Calculated properties

Q: What does PET-OMat-S (machine-learned potential) give for tetragonal Mn₂FeCoAl₈ (space group I4/mmm)?
A: The frequency of the lowest Γ-point optical mode (negative values denote imaginary frequencies) is 145.6 cm⁻¹.

Task: estimate the PBEsol result for tetragonal LaRhSi (space group P4/nmm).
Answer: frequency of the lowest Γ-point optical mode (negative values denote imaginary frequencies) 94.49 cm⁻¹

Q: What does r2SCAN give for rhombohedral ordered Mg₀.₂Cd₀.₂Zn₀.₆S (space group R3m) (ε_biax = +2% in the (0001) plane, all other strains zero)?
A: The frequency of the lowest Γ-point optical mode (negative values denote imaginary frequencies) is 37.32 cm⁻¹, the ⟨ε∞⟩ is 5.076, the n∞ (orientational average) is 2.253 and the birefringence n∥ − n⊥ relative to the optic axis is -0.029.

Task: estimate the AM05 result for Zr2CuAl (space group I4/mmm).
Answer: frequency of the lowest Γ-point optical mode (negative values denote imaginary frequencies) 118.2 cm⁻¹

Task: estimate the PBEsol result for Li2ClBr (space group P-4m2).
Answer: frequency of the lowest Γ-point optical mode (negative values denote imaginary frequencies) 82.20 cm⁻¹, ⟨ε∞⟩ 2.702, n∞ (orientational average) 1.644 and birefringence n∥ − n⊥ relative to the optic axis -0.002

Experimentally, unstrained LuPO4 (I41/amd) has a thermal conductivity of 11.97 W/(m K) (polycrystal, 98% dense, 293 K, from thermal diffusivity and specific heat).
Q: What does PBEsol give for zircon-type lutetium orthophosphate (uniaxially strained by -3% along [001])?
A: The frequency of the lowest Γ-point optical mode (negative values denote imaginary frequencies) is 106.3 cm⁻¹, the directionally averaged lattice thermal conductivity κL at 300 K is 15.64 W/(m K), the κph(300 K) perpendicular to the c axis is 13.50 W/(m K), the κL along the c axis at 300 K is 19.93 W/(m K) and the isotropic average of the lattice thermal conductivity tensor at 300 K in the absence of isotopic disorder is 15.66 W/(m K).

Task: estimate the SevenNet-l3i5 (machine-learned potential) result for monoclinic Ti₂Al₃ (space group C2/m) (remark: doubtful: it relaxed to a cell whose proportions differ from the given one's by over 8%).
Answer: frequency of the lowest Γ-point optical mode (negative values denote imaginary frequencies) 140.4 cm⁻¹

Q: What does PET-MAD-S 1.6 (machine-learned potential) give for orthorhombic Al₂S₂Se (space group Immm)?
A: The frequency of the lowest Γ-point optical mode (negative values denote imaginary frequencies) is 70.94 cm⁻¹.

Task: estimate the PBEsol result for tetragonal CuAu₂AsTe₄ (space group I-42m).
Answer: frequency of the lowest Γ-point optical mode (negative values denote imaginary frequencies) 34.81 cm⁻¹

Q: What does PBEsol give for trigonal LaYCN₂O₂ (space group P3m1)?
A: The frequency of the lowest Γ-point optical mode (negative values denote imaginary frequencies) is 105.1 cm⁻¹, the ⟨ε∞⟩ is 4.244, the n∞ (orientational average) is 2.060 and the birefringence n∥ − n⊥ relative to the optic axis is 0.321.

Task: estimate the PBEsol result for Ti3TaSn2 (space group P-3m1).
Answer: frequency of the lowest Γ-point optical mode (negative values denote imaginary frequencies) 96.89 cm⁻¹, phonon-limited in-plane resistivity ρab at 300 K 88.99 μΩ-cm, c-axis ρe-ph at 300 K 50.22 μΩ-cm, λep 0.382 and electronic mean free path at T = 300 K 3.065 nm

Task: estimate the PET-OMat-S (machine-learned potential) result for orthorhombic Sn₂Cd₃SSe₄ (space group Imm2) (at the lattice parameters of Zn₂Cd₃SSe₄).
Answer: frequency of the lowest Γ-point optical mode (negative values denote imaginary frequencies) 18.10 cm⁻¹